Simulation summary

PET-OMat-S (machine-learned potential) gives Si3Ge5 (P-43m) a volume per atom of 22.4 Å^3/atom.

B3LYP gives Cu2GaAlO4 (P-3m1) (+2.4% biaxial strain in the (10-10) plane) a theoretical E_gap of 3.03 eV. Experiment gives unstrained CuAl0.5Ga0.5O2 (alloy, R-3m) a band gap of 2.84 eV (optical absorption).

vdW-DF2 gives TaVS2Se2 (P3m1) (cell parameters taken from TaMoS2Se2) a mean density of states in a window of roughly ±0.2 eV centred on E_F of 0.572 states/eV per atom, a spin polarization near the Fermi level of -13.52 % and a maximum atom-resolved spin moment of 0.955 μB.

PBE+D3(BJ) gives ordered W0.5Mo0.5Te2 (P21/m) a minimum distance from Mo to its nearest neighbors of 2.700 angstrom and a largest Mo–ligand distance in the first coordination shell of 2.873 angstrom.

r²SCAN predicts that Sr2TiNbO6 (P4/mmm) ((001)-plane biaxial strain: +3%) has a lowest Γ-point phonon frequency excluding acoustic modes (imaginary reported as negative) of 70.07 1/cm.

PET-OMAD-S (machine-learned potential) predicts that NaLiSbNbS6 (R3) (under uniaxial strain of +4.5% in the [0001] direction) has a volume per atom of 25.3 Å^3/atom.

GGA-PBE gives NbMnFe4 (P-6m2) ((0001)-plane biaxial strain: +3%) a mean density of states in a window of roughly ±0.4 eV centred on E_F of 0.978 states/eV per atom, a spin polarization near the Fermi level of 1.57 %, a maximum atom-resolved spin moment of 3.386 μB, an E_strain of 21.33 meV atom⁻¹ and an average in-plane normal stress (+ tensile, − compressive) of 8.645 GPa.

WC gives NiZnInSb (P3m1) (+1.5% biaxial strain in the (0001) plane) a mean density of states in a window of roughly ±0.2 eV centred on E_F of 0.403 states/eV per atom and a Fermi-surface average of v_F of 7.539 10⁵ m/s.

GGA-PBE gives YScAlN3 (I4mm) (at 6 GPa) a lattice parameter a of 3.232 angstrom, a c of 13.34 angstrom, a mass density of 4.836 g cm⁻³, a mean nearest-neighbour (NN) spacing of 2.061 angstrom, a minimum distance from Y to its nearest neighbors of 2.266 angstrom and a largest Y–ligand distance in the first coordination shell of 2.405 angstrom.

WC gives CaZn5 (P6/mmm) a volume per atom of 16.7 Å^3/atom.

r²SCAN gives KBiTi2O6 (I-42m) (remark: doubtful: it includes the strain energy of another functional's geometry) a formation energy from the elements of -2.64 eV atom⁻¹.

PBE+D2 predicts that ordered Sc0.25In0.75N (Pm-3m) ((001)-plane biaxial strain: -3%) has a theoretical direct band gap of 1.127 eV.

PET-MAD-S 1.6 (machine-learned potential) predicts that a two-dimensional crystal of ordered WS1.5Se0.5 has an average two-dimensional elastic modulus E_2D of 133.2 N/m.

PET-OMAD-S (machine-learned potential) predicts that LaYS3 (lanthanum yttrium sulfide) (P3m1) (under uniaxial strain of +1.2% in the [0001] direction) has an E_strain of 0.516 meV atom⁻¹ and a uniaxial stress (tension positive) of 0.569 GPa.

HSEsol predicts that ScBa2Cu3O7 (Pmmm) (at a pressure of 8 GPa) has a theoretical E_gap of 0.00 eV.

PET-MAD-S 1.6 (machine-learned potential) gives K2NaCl3 (I4/mmm) ((001)-plane biaxial strain: -2%) an E_strain of 4.141 meV atom⁻¹ and an average in-plane normal stress (+ tensile, − compressive) of -1.248 GPa.

AM05+U predicts that Gd2O3 (gadolinia) (P-4m2) has a magnetization M of 2.80 μ_B/atom.

GGA-PBE gives MgO (F-43m) (remark: without LO-TO splitting) a highest optical phonon frequency at Γ of 480 1/cm. As measured, MgO (rocksalt, Fm-3m) has a highest zone-centre phonon of 401 cm⁻¹ (powder, IR absorption).

r²SCAN predicts that AlGa2N3 (Cc) has an average distance from the Ga site to its 3 nearest neighbors of 1.951 angstrom.

GGA-PBEsol gives ordered CdS0.4Se0.4Te0.2 (I-4m2) a lowest Γ-point phonon frequency excluding acoustic modes (imaginary reported as negative) of 29.28 1/cm.

LDA+U predicts that BiFeO3 (R3c) (remark: not the ground state) has a maximum atom-resolved spin moment of 4.146 μB. When it is measured, the ordered moment is 4.11 μB (rhombohedrally distorted perovskite, single crystal, for Fe).

PW91 gives β-Ge3N4 (P63/m) (+0.5% biaxial strain in the (0001) plane) a theoretical direct band gap of 1.563 eV.

rev-vdW-DF2 predicts that β-ZnP2 (P21/c) (remark: doubtful: it includes the strain energy of another functional's geometry) has a formation energy from the elements of -0.24 eV atom⁻¹. As measured, ZnP2 (phase not stated) has a formation enthalpy of -101.7 kJ/mol (298 K).

optB88-vdW gives γ-gallium(II) selenide (R3m) ((0001)-plane biaxial strain: -1%) an E_strain of 1.562 meV atom⁻¹ and an average in-plane normal stress (+ tensile, − compressive) of -0.917 GPa.